When F2 K1 Rb1 (space group Fm-3m, #225) is calculated with r2SCAN meta-GGA, the volume is 17.7 Å³/atom.
When A15 Ti3Pt is calculated with PET-OMat-S (machine-learned potential), the volume is 16.0 Å³/atom. In experiments on it, the volume is 15.91 Å³/atom (diffraction).
We ran optPBE-vdW on Br6 Li2 P1 Tl1 (space group R-3, #148) and found that its volume is 30.5 Å³/atom.
When In1 Na1 Se2 (space group P-3m1, #164) (under biaxial strain of -2% in the (0001) plane) is calculated with DFT-LDA, the volume is 22.2 Å³/atom. In experiments on unstrained In1 Na1 Se2 (R-3m), the volume is 23.79 Å³/atom (diffraction).
We ran r2SCAN meta-GGA on L21 LuCu2In and found that its volume is 17.1 Å³/atom. In experiments on it, the volume is 17.24 Å³/atom (diffraction).
We ran DFT (PBEsol) on Li2AgBiBr6 (space group R3) (+1% biaxial strain in the (0001) plane) and found that its volume is 26.7 Å³/atom.
We ran SCAN on Ag2 Se2 Sr1 (space group P-3m1, #164) and found that its volume is 24.6 Å³/atom.
When C1 O3 Sr1 (space group R3m, #160) (ε_[0001] = +1.5%, uniaxial) is calculated with PBE0-1/3, the volume is 13.1 Å³/atom. As measured, unstrained C1 O3 Sr1 (Pnma) has a volume of 12.95 Å³/atom (diffraction).
We ran HSE06 hybrid DFT on La2Zn2AsSbO2 (space group P4mm) (+1.6% biaxial strain in the (001) plane) and found that its volume is 20.7 Å³/atom.
When Br1 H2 I3 Tl2 (space group Fmm2, #42) (under biaxial strain of -1% in the (001) plane) is calculated with HISS, the volume is 32.7 Å³/atom.
We ran DFT (PBEsol) on Bi1 K1 O6 Sn2 (space group P4mm, #99) and found that its volume is 13.7 Å³/atom.
When Cd2 Mg2 S1 Te3 (space group P3m1, #156) is calculated with r²SCAN+SOC, the volume is 31.7 Å³/atom.
We ran PET-OMAD-S (machine-learned potential) on As1 Ga1 O4 (space group C222_1, #20) and found that its volume is 15.0 Å³/atom. Experimentally, As1 Ga1 O4 (P3121) has a volume of 13.63 Å³/atom (293 K, diffraction).
When KTlGeCl6 (space group F-43m) is calculated with r²SCAN+rVV10, the volume is 25.0 Å³/atom.
We ran WC on Cd3 Hg1 Te6 Zn2 (space group P3m1, #156) and found that its volume is 31.9 Å³/atom.
We ran r2SCAN meta-GGA on Ga1 Hf2 N1 (space group R3m, #160) (at a pressure of 10 GPa) and found that its volume is 14.6 Å³/atom.
We ran r2SCAN meta-GGA on Mg1 Se1 Te2 Zn2 (space group P3m1, #156) and found that its volume is 28.2 Å³/atom.
We ran DFT (PBEsol) on Al1 Ga1 N3 Sc1 (space group P3m1, #156) and found that its volume is 9.6 Å³/atom.
When Au5 Ta1 (space group C2/m, #12) is calculated with HSE06 hybrid DFT, the volume is 17.6 Å³/atom.
When Cu2Ga2STe3 (space group C2) (-1% biaxial strain in the (001) plane) is calculated with r²SCAN+SOC, the volume is 24.7 Å³/atom.
When Ag2 Au1 Rb1 S2 (space group C2/m, #12) (under biaxial strain of +0.8% in the (010) plane) is calculated with optB88-vdW (remark: doubtful: it relaxed to a cell whose proportions differ from the given one's by over 8%), the volume is 27.8 Å³/atom.
We ran mBEEF on Pt1 Sb1 Zn1 (space group F-43m, #216) and found that its volume is 19.4 Å³/atom.
We ran DFT (PBEsol) on Y3ZnNiCuAl3 (space group P-6) and found that its volume is 18.6 Å³/atom.
We ran HSE06 hybrid DFT on Mo1 Si2 Zr3 (space group Cmmm, #65) and found that its volume is 17.8 Å³/atom.
When Na2CdSnBr6 (space group R3) is calculated with r2SCAN meta-GGA, the volume is 30.8 Å³/atom.
We ran DFT-LDA on Al3 As2 Sb1 (space group P3m1, #156) and found that its volume is 24.3 Å³/atom.
When Ge1 Ru2 (space group Immm, #71) is calculated with PET-MAD-S 1.6 (machine-learned potential), the volume is 14.3 Å³/atom.
We ran HSE06 hybrid DFT on Ba3In2As3P (space group C2) (at 2 GPa) and found that its volume is 30.5 Å³/atom.
We ran r2SCAN meta-GGA on As1 Au1 Si1 (space group R3m, #160) (ε_[11-20] = +1.5%, uniaxial) and found that its volume is 22.9 Å³/atom.
When Al1 As2 B3 Sb2 (space group Cm, #8) is calculated with PET-OMat-S (machine-learned potential), the volume is 18.5 Å³/atom.
We ran DFT (PBEsol) on Ca1 Mg1 Si1 (space group F-43m, #216) and found that its volume is 24.8 Å³/atom. In the lab, Ca1 Mg1 Si1 (Pnma) shows a volume of 22.68 Å³/atom (100 K, diffraction).
When La1 Mg1 Sn1 (space group P6_3/mmc, #194) is calculated with DFT (PBEsol), the volume is 26.7 Å³/atom.